Computed values

Task: estimate the DFT-HSE06 result for Ca3WO6 (No. 14) (external pressure of 4.5 GPa).
Answer: volume 12.5 Å³ per atom
Measurements on Ca3WO6 (P21/c) at ambient pressure find a volume of 12.91 Å³/atom (diffraction).

Task: estimate the DFT-r2SCAN result for V4TiC5 (R-3m) (-2% biaxial strain in the (0001) plane).
Answer: volume 8.9 Å³ per atom

Q: What does EAM (force field) give for Ta5W4Mo (P4/mmm) (+1.5% uniaxial strain along [110])?
A: The volume is 16.9 Å³ per atom.

Task: estimate the WC result for Nb2Pt5Al (No. 47) (remark: doubtful: it includes the strain energy of another functional's geometry).
Answer: formation energy -0.55 eV per atom

Q: What does DFT-r2SCAN give for LiSc2NbO6 (No. 14)?
A: The volume is 11.0 Å³ per atom.

Q: What does DFT-PBEsol give for Ba2TiO3F2 (No. 129)?
A: The volume is 15.3 Å³ per atom.

Task: estimate the DFT-PBEsol result for Au2GaSn2 (No. 36).
Answer: lowest optical phonon at the zone centre (negative if imaginary) 26.71 cm⁻¹

Q: What does PET-OMat-S (machine-learned potential) give for WCo4Ga3 (No. 123)?
A: The bulk modulus is 195 GPa.

Q: What does DFT-r2SCAN give for Sc2MnNi3 (No. 65) (+1.6% [001] uniaxial strain, lateral dimensions fixed)?
A: The net magnetic moment is 0.74 μB per atom.

Task: estimate the DFT-HSE06 result for Ta4Nb2C3 (No. 156).
Answer: volume 13.8 Å³ per atom

Task: estimate the optB88-vdW result for CdGa2O4 (P-42m).
Answer: mean electron effective mass 0.24 electron masses

Task: estimate the DFT-HSE06 result for Ba2Nb5O9 (No. 123) (+3% equibiaxial strain in (001)).
Answer: computed band gap 0.00 eV

Q: What does PET-OMat-S (machine-learned potential) give for Cu2GeS3 (Cm) (Cm order)?
A: The volume is 19.1 Å³ per atom.

Task: estimate the DFT-HSE06 result for Ti15Al6Bi2As (No. 69) (cell parameters taken from Ti15In6Bi2As).
Answer: density of states within about 0.4 eV of the Fermi level 0.558 states/eV per atom

Task: estimate the DFT-PBEsol result for Ta3Mo5 (No. 44) (+2% equibiaxial strain in (100)).
Answer: density of states within about 0.2 eV of the Fermi level 0.519 states/eV per atom, energy relative to the unstrained cell 18.98 meV/atom and mean in-plane stress, positive in tension 9.362 GPa

Q: What does DFT-HSE06 give for Au3CoIn2 (No. 156)?
A: The density of states within about 0.2 eV of the Fermi level is 0.292 states/eV per atom, the spin polarisation near the Fermi level is -5.48 % and the largest spin moment on one atom is 1.908 μB.

Task: estimate the DFT-PBEsol result for TaRuCo2 (No. 123) (+2.4% [100] uniaxial strain).
Answer: density of states within about 0.2 eV of the Fermi level 1.037 states/eV per atom, mean Fermi velocity 3.198 10⁵ m/s, energy relative to the unstrained cell 4.976 meV/atom and uniaxial stress, positive in tension 5.389 GPa

Q: What does PET-OMat-S (machine-learned potential) give for Ti2Fe2RhPdAl2 (No. 115)?
A: The elastic constant C44 is 98.28 GPa, the Poisson's ratio (Hill average) is 0.302, the longitudinal speed of sound in a polycrystal is 6.341 km/s, the transverse speed of sound in a polycrystal is 3.377 km/s and the elastic Debye temperature is 471.8 K.

Task: estimate the MACE-MPA-0 (machine-learned potential) result for YPd (No. 63).
Answer: shear modulus (Hill average) 26.67 GPa, Young's modulus (Hill average) 72.01 GPa, Poisson's ratio (Hill average) 0.350, longitudinal speed of sound in a polycrystal 4.040 km/s, transverse speed of sound in a polycrystal 1.940 km/s and elastic Debye temperature 228.7 K

Task: estimate the DFT-r2SCAN result for V3Si (No. 121).
Answer: volume 13.2 Å³ per atom
Experimentally, V3Si (Pm-3n) has a volume of 13.30 Å³/atom (diffraction).

Task: estimate the DFT-r2SCAN result for MoPt2Al4 (R-3m) (on the lattice of CrPt2Al4).
Answer: mean distance to the nearest neighbour 2.523 Å and mean distance from the Mo site to its 14 nearest neighbours 2.803 Å

Task: estimate the DFT-r2SCAN result for PbMoF6 (No. 149).
Answer: largest spin moment on one atom 1.714 μB

Q: What does DFT-PBEsol give for RbCsO6 (No. 65)?
A: The density of states within about 0.2 eV of the Fermi level is 1.480 states/eV per atom.

Task: estimate the DFT-HSE06 result for TaMnAl2 (P4/mmm) (on the lattice of VMnAl2) (remark: doubtful).
Answer: bulk modulus 168 GPa

Task: estimate the DFT-r2SCAN result for AgMnBi (No. 129).
Answer: density of states within about 0.4 eV of the Fermi level 0.315 states/eV per atom and largest spin moment on one atom 3.973 μB

Q: What does DFT-PBEsol give for CdAl2O4 (No. 74)?
A: The hole mass (harmonic mean over directions) is 1.117 m_e, the shear modulus (Hill average) is 83.42 GPa, the Young's modulus (Hill average) is 218.2 GPa, the Poisson's ratio (Hill average) is 0.308 and the longitudinal speed of sound in a polycrystal is 7.623 km/s.

Task: estimate the optPBE-vdW result for alpha-MnO2 (remark: not the ground state).
Answer: net magnetic moment 1.00 μB per atom

Q: What does HSE06+D3 give for FeN3O3Br (No. 186) (external pressure of 1 GPa)?
A: The volume is 16.9 Å³ per atom.

Task: estimate the PET-MAD-S 1.6+D3(BJ) (machine-learned potential) result for Kr (No. 225).
Answer: volume 47.1 Å³ per atom

Q: What does DFT-PBEsol give for NaGaGeO4 (I-4)?
A: The volume is 14.3 Å³ per atom.

Q: What does PET-OMat-S (machine-learned potential) give for V4CoNi3Si4 (No. 25)?
A: The volume is 13.7 Å³ per atom.

Q: What does DFT-r2SCAN give for AlB2-type NbB2 (No. 191)?
A: The elastic constant C13 is 190.8 GPa, the elastic constant C33 is 449.1 GPa, the elastic constant C44 is 224.5 GPa, the Poisson's ratio (Hill average) is 0.213, the longitudinal speed of sound in a polycrystal is 9.178 km/s and the transverse speed of sound in a polycrystal is 5.544 km/s.